Simulation summary

PBEsol gives BiLiCs2Br6 (space group Fm-3m) (+1% uniaxial deformation along [111], cell otherwise fixed) (remark: without LO-TO splitting) a maximum zone-center phonon frequency (no LO-TO splitting) of 202 1/cm.
PBE predicts that LuTaO4 (space group P1) has a mh* (harmonic average over directions) of 2.953 m₀ and a ΔE relative to the P2/c configuration of 68.63 meV atom⁻¹.
SevenNet-0 (machine-learned potential) gives TiZrSrBaO6 (space group Pmmm) a ΔHf of -3.19 eV atom⁻¹.
MACE-MPA-0 (machine-learned potential) gives AlGaIn2O6 (space group R3) (remark: without LO-TO splitting) a maximum zone-center phonon frequency (no LO-TO splitting) of 631 1/cm.
LDA predicts that hcp Ag (space group P63/mmc) has a density of states N(E) averaged over approximately EF ± 0.2 eV of 0.286 states/eV per atom and a Fermi velocity averaged over the Fermi surface of 12.91 10⁵ m/s.
PBE gives Co2Ni2GeSi3 (space group Pm) (on the lattice of Pt2Ni2GeSi3) a density of states N(E) averaged over approximately EF ± 0.2 eV of 0.422 states/eV per atom.
CHGNet 0.3.0 (machine-learned potential) predicts that La2TiNiO6 (space group P4/mmm) (remark: without LO-TO splitting) has a maximum zone-center phonon frequency (no LO-TO splitting) of 636 1/cm.
LDA predicts that Al10CuPt4 (space group I4/mmm) (under uniaxial strain of -2.4% in the [110] direction) has a computed energy band gap of 0.00 eV.
PBE+D3(BJ) gives TeCrO6 (space group Pm) (remark: without LO-TO splitting) a maximum zone-center phonon frequency (no LO-TO splitting) of 1034 1/cm.
PBE+D3 predicts that Na2Ba6BiSbO12 (space group R-3) (remark: doubtful: it includes the strain energy of another functional's geometry) has a ΔHf of -2.40 eV atom⁻¹.
SCAN gives SnPbGe2 (space group R3m) (remark: doubtful: it includes the strain energy of another functional's geometry) a ΔHf of 0.13 eV atom⁻¹.
LDA predicts that TiSiO4 (space group Cmmm) (+0.8% uniaxial strain along [100]) has a computed minimum direct band gap of 1.012 eV.
r²SCAN predicts that WO3 (space group Pm-3m) has a volume of 13.7 A^3/atom. When WO3 (P21/c) is measured, the volume is 13.22 Å³/atom (diffraction).
PBEsol predicts that Ga6Se7 (space group P21/m) (under 4 GPa) has a unit-cell parameter a of 8.603 Å, a lattice parameter b of 3.764 Å, a lattice parameter c of 16.07 Å, a D_calc of 6.292 g/cc, a mean nearest-neighbour (NN) spacing of 2.521 Å and a shortest Se–neighbor distance in the first coordination shell of 2.468 Å.
optB86b-vdW gives ZrWB4 (space group P-6m2) (remark: doubtful: it includes the strain energy of another functional's geometry) a ΔHf of -0.51 eV atom⁻¹.
MACE-MPA-0 (machine-learned potential) gives FeRuTe4 (space group P2/m) (under uniaxial strain of +1% in the [010] direction) an E_strained − E_unstrained of 1.062 meV atom⁻¹ and a σ (uniaxial, tension positive) of 1.525 GPa.
PBEsol gives ordered ZrGe0.5Sn0.5 (space group P3m1) (remark: doubtful: it includes the strain energy of another functional's geometry) a ΔHf of -0.05 eV atom⁻¹.
PBEsol predicts that HgZnMgTe3 (space group Imm2) (+1% (001) biaxial strain) has a CBM effective mass of 0.07 m₀.
PBEsol predicts that β-Si3N4 (biaxially strained by +1% in the (0001) plane, cell otherwise fixed) has a mean nearest-neighbour (NN) spacing of 1.748 Å, a shortest Si–neighbor distance in the first coordination shell of 1.748 Å and a distance from silicon to the furthest atom in its first coordination sphere of 1.754 Å.
PBE+D3(BJ) gives TiSnSe4 (space group P3m1) (+1% biaxial strain in the (0001) plane) a strain perpendicular to the (0001) plane of -1.468 %.
MACE-MPA-0 (machine-learned potential) gives ScGa4InN6 (space group P3m1) a volume of 12.8 A^3/atom.
rev-vdW-DF2 gives VMoP2F2 (space group P-6m2) a density of states N(E) averaged over approximately EF ± 0.2 eV of 0.749 states/eV per atom, a spin polarization ratio near the Fermi energy of 36.28 % and a maximum site-projected spin moment of 0.450 Bohr magnetons.
LDA predicts that Ti2Ge2SeS (space group P4mm) has a computed energy band gap of 0.00 eV.
r2SCAN+rVV10 gives NbIr3 (space group Pm-3m) a volume of 14.9 A^3/atom. Experimentally, it has a volume of 14.75 Å³/atom (diffraction).
HSE06 predicts that CdMgNF (space group P3m1) (under 3 GPa) has a computed energy band gap of 0.23 eV.
PBE predicts that HfSrSb2Se2 (space group P4mm) has a lowest Γ-point phonon frequency excluding acoustic modes (imaginary reported as negative) of -31.93 1/cm.
PBEsol gives Ni3Co2Fe5 (space group P2/m) (+2% uniaxial deformation along [010], cell otherwise fixed) a density of states N(E) averaged over approximately EF ± 0.2 eV of 0.956 states/eV per atom, a spin polarization ratio near the Fermi energy of -51.00 %, a maximum site-projected spin moment of 2.569 Bohr magnetons and a σ (uniaxial, tension positive) of 6.281 GPa.
GFN1-xTB (tight binding) gives Al3PAs2 (space group P3m1) (in the unit cell of Ga3PAs2) an elastic stiffness coefficient c44 of 24.52 GPa, a νH of 0.233, a polycrystalline longitudinal sound velocity of 5.067 km s⁻¹, a transverse elastic wave velocity in the polycrystal of 2.990 km s⁻¹ and a Debye temperature (elastic) of 344.4 K.
PBE+D3(BJ) gives ordered Ba0.5Ca0.5H2 (space group Pmn21) a CBM effective mass of 1.03 m₀.
PBEsol gives NiCo3Si8 (space group Pmmm) a density of states N(E) averaged over approximately EF ± 0.4 eV of 0.277 states/eV per atom.
PBEsol gives CrSeO4 (space group C2/c) (on the lattice of PdSeO4) a net magnetization of 0.67 μB/atom.
LDA gives Ti2Ta2Co5Ni (space group P4mm) (remark: doubtful: it includes the strain energy of another functional's geometry) a ΔHf of -0.24 eV atom⁻¹.